Simulation summary

compound; symmetry; case; theory; remark; result; experiment
InGaAl2P4; Amm2; Ti substituting for In, 1 in 4; LDA; -; "computed largest gap near EF 0.971 eV; computed energy of the lowest unoccupied state relative to the highest occupied state 0.000 eV"; -
KSO4; P-1; -; SCAN+rVV10; -; "computed largest gap near EF 4.252 eV; computed energy of the lowest unoccupied state relative to the highest occupied state 4.252 eV"; -
LiF2H; P63/mmc; neutral vacant H site (Va_H), calculated in a cell of 32 atoms; r2SCAN; -; "computed largest gap near EF 6.920 eV; computed energy of the lowest unoccupied state relative to the highest occupied state 2.079 eV"; -
β′-MoO3; P21/c; Mn substituting for Mo (4-fold site), 1 in 8; r2SCAN; -; "computed largest gap near EF 0.523 eV; computed energy of the lowest unoccupied state relative to the highest occupied state 0.340 eV"; undoped MoO3 (orthorhombic, Pnma): band gap = 3.03 eV (powder, UV-vis diffuse reflectance)
langasite-type Sr3Fe3Si2NbO14; -; Al on the Si site (Al_Si), 1 in every 6 substituted; HSE06; not the ground state; "computed largest gap near EF 3.225 eV; computed energy of the lowest unoccupied state relative to the highest occupied state 0.000 eV; total magnetic moment per cell 44 μB; maximum site-projected spin moment 3.999 μB"; -
NaCa2TlI6; Amm2; Se on the I site (Se_I) (site 1 of 4), 1 in every 18 substituted; HSE03; -; "computed largest gap near EF 3.285 eV; total magnetic moment per cell 1 μB; maximum site-projected spin moment 0.376 μB"; -
K2H2AlOF5; Cmcm; -; HSE06; -; "computed largest gap near EF 8.065 eV; computed energy of the lowest unoccupied state relative to the highest occupied state 8.065 eV"; -
arsenic pentaselenide; Fdd2; -; GW (G0W0 from r2SCAN); -; "computed largest gap near EF 3.138 eV; computed energy of the lowest unoccupied state relative to the highest occupied state 3.138 eV"; -
Cd5ZnS3Se3; R3; As on the Se site (As_Se) (site 3 of 3), 1 in every 12 substituted; DD-r2SCANH; -; "computed largest gap near EF 0.938 eV; total magnetic moment per cell 1 μB; maximum site-projected spin moment 0.267 μB"; -
niobium(V) oxybromide; P-421m; I on the Br site (I_Br) (1-fold site), 1 in every 24 substituted; M06-HF; -; "computed largest gap near EF 8.369 eV; computed energy of the lowest unoccupied state relative to the highest occupied state 8.369 eV"; -
Rb6Ag3Cr3Se2Cl16; P1; close dopant pair; HSE06; -; "computed largest gap near EF 1.335 eV; computed energy of the lowest unoccupied state relative to the highest occupied state 1.335 eV; total magnetic moment per cell 9 μB; maximum site-projected spin moment 3.001 μB"; -
CdAs2; I4122; Li substituting for Cd, 1 in 8; r2SCAN; -; "computed largest gap near EF 0.848 eV; computed energy of the lowest unoccupied state relative to the highest occupied state 0.000 eV"; undoped CdAs2 (I4122): band gap = 1.0 eV (298 K)
Mg2Zn6S7Se; Pm; P substituting for S (site 1 of 7), 1 in 14; PBEsol; doubtful; computed largest gap near EF 1.411 eV; -
MnBiVO5; P1; -; HSE06; -; "computed largest gap near EF 3.428 eV; computed energy of the lowest unoccupied state relative to the highest occupied state 3.428 eV; maximum site-projected spin moment 4.381 μB"; MnBiVO5 (P-1): band gap = 1.8 eV (powder, diffuse reflectance)
chalcopyrite ZGP; -; -; BLYP; -; "computed largest gap near EF 1.264 eV; computed energy of the lowest unoccupied state relative to the highest occupied state 1.264 eV"; band gap = 2.0 eV (single crystal, absorption edge and electroreflectance)
InGa4Al3N8; Cm; B on the Al site (B_Al) (site 3 of 3), 1 in every 9 substituted; DD-r2SCANH; -; "computed largest gap near EF 3.742 eV; computed energy of the lowest unoccupied state relative to the highest occupied state 3.742 eV"; -
Sr4PSbI2; P2/m; Sn on the Sb site (Sn_Sb), 1 in every 4 substituted; r2SCAN+D3(BJ)-ATM; -; "computed largest gap near EF 0.557 eV; computed energy of the lowest unoccupied state relative to the highest occupied state 0.557 eV"; -
Hf2Zr2S5Se3; P3m1; -; vdW-DF-cx; -; "computed largest gap near EF 0.553 eV; computed energy of the lowest unoccupied state relative to the highest occupied state 0.553 eV"; -
AgInSSe; I212121; Al on the In site (Al_In), 1 in every 8 substituted; B3LYP; -; "computed largest gap near EF 1.573 eV; computed energy of the lowest unoccupied state relative to the highest occupied state 1.573 eV"; -
MgSnC2O6; R-3; Ge on the C site (Ge_C), 1 in every 14 substituted; B1WC; -; "computed largest gap near EF 4.742 eV; computed energy of the lowest unoccupied state relative to the highest occupied state 4.742 eV"; -
CuAu-ordered Ga2PAs; -; Si on the Ga site (Si_Ga), 25% Si-doped, under +1% (001) epitaxial strain; PBEsol+D3; -; "computed largest gap near EF 0.926 eV; computed energy of the lowest unoccupied state relative to the highest occupied state 0.000 eV"; undoped Ga2PAs (alloy, F-43m): band gap = 2.0 eV (300 K)
barium orthogermanate; P21/m; neutral vacant Ba site (Va_Ba) (6-fold site), calculated in a cell of 28 atoms; DD-r2SCANH; -; "computed largest gap near EF 6.674 eV; computed energy of the lowest unoccupied state relative to the highest occupied state 6.674 eV"; -
1T-tin(IV) sulfide; -; -; GW (G0W0 from r2SCAN); -; "computed largest gap near EF 2.441 eV; computed energy of the lowest unoccupied state relative to the highest occupied state 2.441 eV"; band gap = 2.21 eV (CdI2 type, indirect, optical absorption)
1T-hafnium diselenide; -; Ga on the Hf site (Ga_Hf), 25% Ga-doped; HSE06+D3(BJ); -; "computed largest gap near EF 0.265 eV; computed energy of the lowest unoccupied state relative to the highest occupied state 0.000 eV"; undoped HfSe2 (CdI2 type, P-3m1): band gap = 1.13 eV (indirect, optical absorption)
tellurium tetraiodide; P-1; Sb on the Te site (Sb_Te), 1 in every 6 substituted; LDA; -; "computed largest gap near EF 0.890 eV; computed energy of the lowest unoccupied state relative to the highest occupied state 0.000 eV"; -
Cs2ScCoBr6; P-3m1; neutral Cs interstitial, 30-atom cell; AM05; doubtful; computed largest gap near EF 0.364 eV; -
Ga2AlB3As6; Cm; -; PBE0-1/3; -; "computed largest gap near EF 2.316 eV; computed energy of the lowest unoccupied state relative to the highest occupied state 2.316 eV"; -
gallium niobate; I-4; Zn on the Ga site (Zn_Ga), 1 in every 4 substituted; HSE06; -; "computed largest gap near EF 5.929 eV; computed energy of the lowest unoccupied state relative to the highest occupied state 0.334 eV; total magnetic moment per cell 1 μB; maximum site-projected spin moment 0.154 μB"; -
CaPb2SnTe4; P2/m; -; r2SCAN; -; "computed largest gap near EF 0.783 eV; computed energy of the lowest unoccupied state relative to the highest occupied state 0.783 eV"; -
ilmenite-type calcium tin oxide; -; -; B3LYP; -; "computed largest gap near EF 5.171 eV; computed energy of the lowest unoccupied state relative to the highest occupied state 5.171 eV"; band gap = 4.4 eV (powder, optical absorption)
BaZn2B2O6; P-1; Ga on the Zn site (Ga_Zn), 1 in every 6 substituted; r2SCAN; -; "computed largest gap near EF 3.448 eV; computed energy of the lowest unoccupied state relative to the highest occupied state 0.000 eV"; -
niobium trisulfide-I; -; Ge on the S site (Ge_S) (site 4 of 6), 1 in every 24 substituted; DSH; -; "computed largest gap near EF 1.051 eV; computed energy of the lowest unoccupied state relative to the highest occupied state 1.051 eV"; undoped NbS3 (P-1): band gap = 1.0 eV (photoconduction edge)